First-principles data

crystal	space group	case	method	result	experiment
Nb2Se2S	P21/m	-	phonons alone in PBEsol, at 300 K	electronic mean free path ℓ at room temperature 1.6 nm	-
NiRhTeO6	No. 102	-	r2SCAN+U	density 6.65 g/cc; formation energy with respect to competing phases 20 meV per atom	-
KNaEuNbO5	P4/nmm	-	HSE06	phonon MFP at 50% of cumulative κ_L at room temperature from the HSE06 Boltzmann transport equation 25.9 nm; 4-phonon scattering normalised by total scattering for heat-transporting modes at room temperature (phonon Boltzmann equation, HSE06 hybrid DFT) 11.6 %	-
trigonal ferric phosphate	-	-	r²SCAN	maximum atomic magnetic moment μ_max 3.76 Bohr magnetons; volume magnetization μ_0M 0.00 T; E(lowest non-FM order) − E(FM) -24 meV per magnetic atom	FePO4 (Pnma): ordered moment 4.15 μB (for Fe, at 2 K, by neutron diffraction, on a powder)
CePtGa	No. 62	-	r2SCAN+rVV10	K_0 105 GPa	-
Pt2In3	No. 164	(10-10) face	r2SCAN+rVV10	surface energy σ 1.3 J/m2	-
MgPd5Te	No. 123	-	r²SCAN	modulus of rigidity (G) 50 GPa; E 133 GPa	-
GaGeO3	No. 162	-	r²SCAN	κ_L along the highest-κ direction at room temperature (r2SCAN, BTE) 30.01 W m-1 K-1	-
alpha-zinc pyrovanadate	No. 15	-	perturbation theory (r2SCAN)	clamped-ion permittivity ε_∞ used for AMSET transport calculations 4.1	-
Cu2Sn	No. 129	-	vdW-DF3-opt2	atomic volume 16 Å^3/atom	-
half-Heusler LiGaSi	-	-	r²SCAN	density 3.52 g/cc; formation energy with respect to competing phases 46 meV per atom; cohesive energy 3.24 eV per atom	-
Ti3W	No. 11	(20-3) face	r²SCAN	work function 3.4 eV	-
Mg3Ag2Ga9	No. 71	-	r²SCAN	net magnetization 0.0 μB per atom	-
Y4Zr3O12	No. 2	(01-2) face	r²SCAN	surface energy σ 1.0 J/m2	-
Ta2Co6B	No. 225	-	r2SCAN, quasi-harmonic to first order	r²SCAN orientation-averaged coefficient of linear thermal expansion at room temperature 8.2 ppm/K; linear thermal expansivity α averaged from 300 K to 1000 K using the r2SCAN meta-GGA 8.8 ppm/K; average Grüneisen parameter at room temperature (r2SCAN) 1.71; r2SCAN thermal pressure coefficient at room temperature 5.59 MPa/K	-
BaCuTeF	No. 129	-	HSE06	formation energy -2.1 eV per atom	-